DFT results

Q: What does HSE06 hybrid DFT give for Na2BaS2 (space group P-3m1)?
A: The calculated minimum direct band gap is 4.06 eV.

Task: estimate the HSE06 hybrid DFT result for GaAlTe3 (space group Cc).
Answer: calculated minimum direct band gap 1.84 eV and calculated band gap with SOC 1.22 eV

Task: estimate the HSE06 hybrid DFT result for NaReO4 (space group P21/c, #14).
Answer: calculated minimum direct band gap 5.79 eV

Q: What does HSE06 hybrid DFT give for CdI2-type SiS2?
A: The calculated minimum direct band gap is 2.85 eV.

Task: estimate the HSE06 hybrid DFT result for ordered Ba0.75Sr0.25I2 (space group Pm, #6).
Answer: calculated minimum direct band gap 4.27 eV

Task: estimate the HSE06 hybrid DFT result for hexagonal perovskite Ba3CaRu2O9.
Answer: calculated minimum direct band gap 2.74 eV

Q: What does HSE06 hybrid DFT give for orthorhombic GdScO3?
A: The calculated minimum direct band gap is 6.19 eV and the calculated band gap with SOC is 6.16 eV.

Q: What does HSE06 hybrid DFT give for Cs2KAsF6 (space group Fm-3m, #225)?
A: The calculated minimum direct band gap is 6.06 eV.

Task: estimate the HSE06 hybrid DFT result for AgSbS (space group Pnma, #62).
Answer: calculated minimum direct band gap 0.86 eV and calculated band gap with SOC 0.70 eV

Q: What does HSE06 hybrid DFT give for ErNbN2 (space group P63/mmc, #194) (remark: 4f levels left out)?
A: The calculated minimum direct band gap is 0.76 eV.

Task: estimate the r2SCAN meta-GGA result for La3AlO6 (space group Cmc21, #36).
Answer: calculated minimum direct band gap 4.72 eV

Task: estimate the HSE06 hybrid DFT result for PbMg2F6 (space group P4/mmm, #123).
Answer: calculated minimum direct band gap 6.74 eV and calculated band gap with SOC 6.12 eV

Experiment gives GaAl2N3 (alloy, P63mc) a band gap of 4.87 eV (film, optical transmittance and reflectance).
Q: What does HSE06 hybrid DFT give for GaAl2N3 (space group Cmc21)?
A: The calculated minimum direct band gap is 4.78 eV.

Q: What does HSE06 hybrid DFT give for Ba3Ti4O9 (space group R-3m, #166)?
A: The calculated minimum direct band gap is 1.64 eV, the D_calc is 5.80 g/cm3 and the energy relative to competing phases is 60 meV atom⁻¹.

Task: estimate the HSE06 hybrid DFT result for AlSb2Se2Cl4 (space group P-1).
Answer: calculated minimum direct band gap 1.86 eV

Task: estimate the HSE06 hybrid DFT result for KSmO2 (space group R-3m, #166) (remark: 4f levels left out).
Answer: calculated minimum direct band gap 5.42 eV